Within r²SCAN, the (11-20) surface of Ga2PAs (R3m) (3.9 Å film) is found to have an ionization potential of 5.6 eV.
Within GGA-PBE, orthorhombic SrBaF$_2$Cl$_2$ (Imma, #74) is found to have a polycrystalline longitudinal elastic wave velocity v$_l$ of 4.039 km s⁻¹, an isotropic aggregate V$_S$ of 2.116 km s⁻¹ and a Debye temperature from elastic constants of 250.4 K.
Within DFT-LDA, Cd incorporated on the Na sublattice (CdNa) in tetragonal AuNa$_2$ (I4/mcm, #140) (1 out of 16) is found to have an a-axis length of 7.079 Å, a c of 5.451 Å, a mean dopant-site bond length (CN = 15) of 3.360 Å and a relative change in mean atomic volume of -1.723 %.
In2Ga3As5 (R3m) was studied in GGA-PBEsol, where its a-axis length equals 4.123 Å, its c equals 50.65 Å, its calculated density equals 5.434 g/cm3, its mean nearest-neighbour (NN) spacing equals 2.484 Å and its separation of the closest pair of atoms equals 2.443 Å.
Within GGA-PBEsol, the (0001) facet of α-Ga$_2$O$_3$ (R$\bar{3}$c, #167) (t$_{film}$ = 6.7 Å) is found to have a CBM depth below vacuum of 4.1 eV. When Ga2O3 (C2/m) is measured, the electron affinity is 4 eV (approximate).
The (100) facet of monoclinic Sn$_2$Ti$_3$Sb$_2$ (C2/m, #12) (t$_{film}$ = 13.1 Å) was studied in GGA-PBEsol, where its D(E) averaged from about 0.2 eV below to about 0.2 eV above E$_F$ equals 1.035 states/eV per atom.
The (11-20) surface of Al3NPAs (P3m1) (5.5 Å film) was studied in WC (remark: doubtful: it includes the strain energy of another functional's geometry), where its surface formation energy equals 0.7 J/m2.
Within GGA-PBEsol, a neutral Ti interstitial (Ti$_\text{i}$) in trigonal MoTiC (P3m1, #156) (27-atom supercell) is found to have a D(E) averaged from about 0.4 eV below to about 0.4 eV above E$_F$ of 0.519 states/eV per atom.
The (10-10) surface of LuS (P63/mmc) (12.5 Å film) was studied in vdW-DF2, where its density of states at the Fermi level equals 0.773 states/eV per atom.
The (11$\bar{2}$0) facet of rhombohedral ZnSiBi$_2$ (R3m, #160) (t$_{film}$ = 4.5 Å) was studied in GGA-PBE, where its computed energy gap equals 0.5 eV.
Ge incorporated on the Sb sublattice (GeSb) (site 1 of 2) in hexagonal Y$_4$Sb$_2$S$_3$ (P$\bar{6}$m2, #187) (with 16.7% germanium) was studied in r²SCAN, where its computed energy separation between the highest filled and lowest empty states equals 0.000 eV.
Within MACE-MPA-0+D3(BJ) (machine-learned potential), HfPtS2Se2 (Pm) is found to have a polycrystalline shear modulus in the Voigt-Reuss-Hill approximation of 17.93 GPa, a VRH Young's modulus of 46.62 GPa and a ν$_{VRH}$ of 0.300.
Within PBE+D3(BJ), a (110) film of LiZnP (about 14 Å thick, with Ag for the outermost Li) is found to have a computed energy gap of 0.6 eV.
The (110) facet of cubic GaAg$_2$Li (Fm$\bar{3}$m, #225) (t$_{film}$ = 9.0 Å) was studied in GGA-PBE, where its computed energy gap equals 0.0 eV.
ZrSiO4 (I41/amd) was studied in DFT-LDA, where its volume per atom equals 11 A^3/atom. As measured, ZrSiO4 (I41/amd) has a volume of 10.90 Å³/atom (diffraction).
The (010) surface of TaWSi4 (Cmmm) (4.0 Å film) was studied in r²SCAN, where its work function Φ equals 4.5 eV.